| crystal | space group | system | theory | remark | result | experiment |
|---|---|---|---|---|---|---|
| ZnMgO2(100) surface | #51 | 10.6 Å thin film | HSE | - | theoretical VBM–CBM gap 3.95 eV | ZnMgO2 (alloy, P63mc): band gap = 4.5 eV (film) |
| GeAsSe | #12 | 2D sheet, 3 layers thick | r2SCAN+D3(BJ) | - | cleaving energy 0.38 J/m^2 | - |
| InAl8 | I4/mmm | neutral In-on-Al antisite (next to 11 Al and 1 In), 27-atom cell | LDA | doubtful | D(E) averaged from about 0.4 eV below to about 0.4 eV above EF 0.433 states/eV per atom | - |
| ZrMoN | P4/nmm | (101) surface, 11.8 Å film | MVS | - | workfunction 4.10 eV | - |
| Ni6PtGe | #187 | neutral Ni monovacancy (site 2 of 2), 24-atom supercell | HSE | - | D(E) averaged from about 0.4 eV below to about 0.4 eV above EF 0.346 states/eV per atom; spin polarisation near the Fermi level -28.35 %; total spin magnetic moment of the cell 13.82 μ_B; maximum spin magnetic moment on a single atom 0.926 μ_B | - |
| LaCN2F | #11 | - | r²SCAN | - | cell length a 5.396 Å; b-axis lattice constant 3.978 Å; lattice parameter c 6.470 Å; mass density 4.893 g/cm^3; mean NN distance 1.703 Å; conventional-cell β 104.7 ° | - |
| BiMgCa | - | (100)-oriented film, roughly 9 angstroms thick, using the ordered phase's crystallographic axes, outermost calcium atoms replaced by strontium | GGA-PBEsol | - | workfunction 3.49 eV | - |
| Pt3VLa2Si4 | #115 | Zn at the Si position (site 2 of 3), 1 out of 16 | HSE | - | D(E) averaged from about 0.4 eV below to about 0.4 eV above EF 0.360 states/eV per atom; spin polarisation near the Fermi level -3.32 %; maximum spin magnetic moment on a single atom 2.368 μ_B | - |
| Pt5P2 | #15 | - | GGA-PBEsol | - | enthalpy of formation -0.43 eV per atom | - |
| ScSbTe(010) surface | #62 | 6.1 Å thin film | r²SCAN | - | mean NN distance 2.970 Å; z_max − z_min of the slab's atomic positions 4.850 Å; shortest interatomic distance 2.946 Å | - |
| InGaF6 | P-31c | neutral O interstitial, 48-atom cell | r²SCAN | - | maximum displacement of a host atom from its unrelaxed position 1.176 Å | - |
| ZnAs2 | P43212 | (100) surface, 8.0 Å film | r²SCAN | - | E_vac − E_VBM 4.63 eV | - |
| 9R-RuBaO3 | - | Zn at the Ru position (site 2 of 2), 1 out of 6 | r2SCAN+SOC | doubtful: it includes the strain energy of another functional's geometry | ΔE_sub 0.00 eV | - |
| YSc2PtGa3Ge2 | Amm2 | neutral H interstitial, 36-atom cell | TM | - | D(E) averaged from about 0.4 eV below to about 0.4 eV above EF 0.405 states/eV per atom | - |
| A15 Fe(001) surface | - | 7.2 Å thin film | GGA-PBEsol | - | γ_surf 2.87 J/m^2 | Fe (phase not stated): mean surface energy = 2.1 J/m² (generally measured just below melting point) |
| TiWO4 | #26 | - | LDA | - | D(E) averaged from about 0.4 eV below to about 0.4 eV above EF 0.465 states/eV per atom | - |
| Al4C3 | #12 | - | GGA-PBEsol | doubtful: it relaxed to a cell whose proportions differ from the given one's by over 8% | strong-absorption onset (α = 10 μm⁻¹) 3.252 eV; reflectivity at 589 nm 27.00 %; refractive index at a wavelength of 589 nm 3.163; k at 589 nm 0.011; refractive index at a wavelength of 193 nm 2.379; k at 193 nm 2.016 | Al4C3 (phase not stated): refractive index = 2.7 (at 589 nm, hexagonal) |
| HgKSe(001) surface | #12 | 21.7 Å thin film | HSE06@PBE | - | theoretical VBM–CBM gap 1.34 eV | - |
| Ni3Rb2S4(110) surface | #69 | 5.0 Å thin film | r²SCAN | - | γ_surf 0.81 J/m^2 | - |
| CuBaAs(100) surface | #109 | 4.4 Å thin film | r²SCAN | - | γ_surf 0.71 J/m^2 | - |
| CdMgSe2 | #26 | - | LDA | - | theoretical largest eigenvalue gap in the neighborhood of the Fermi level 1.344 eV; theoretical HOMO-LUMO energy gap ΔEHL 1.344 eV | - |
| Ru4IrRhCo8 | Pm | - | SevenNet-0 (machine-learned potential) | - | enthalpy of formation 0.11 eV per atom | - |
| Sc4SiSe3(100) surface | #139 | 5.4 Å thin film | HSE | - | theoretical VBM–CBM gap 0.00 eV | - |
| CdZnTe2 | #156 | Cl at the Te position (site 5 of 6), 1 out of 18 | r²SCAN | - | cell length a 4.452 Å; lattice parameter c 22.24 Å; avg. dopant–NN distance (4 neighbors) 2.775 Å; change in average atomic volume -0.151 % | - |